Computed values

| Compound | Symmetry | Functional | Average volume per atom [Å3/atom] | measured |
|---|---|---|---|---|
| NiAl$_{4}$Si | No. 123 | HSE | 16.3 | - |
| SiGe | No. 186 | GFN1-xTB (tight binding) | 23.1 | - |
| titanium orthosilicate | No. 119 | MACE-MPA-0 (machine-learned potential) | 10.3 | - |
| MnFeSi$_{8}$ | No. 65 | BEEF-vdW | 14.4 | - |
| NbMo$_{2}$ | No. 63 | SevenNet-l3i5 (machine-learned potential) | 16.6 | - |
| NaAlSbH | P63mc | r²SCAN | 22.3 | - |
| lead fluoride | No. 136 | PET-OMAD-S (machine-learned potential) | 20.4 | PbF2 (Fm-3m): volume = 17.38 Å³/atom (diffraction) |
| Hf2InN2 | P2/m | DFT-LDA | 15.4 | - |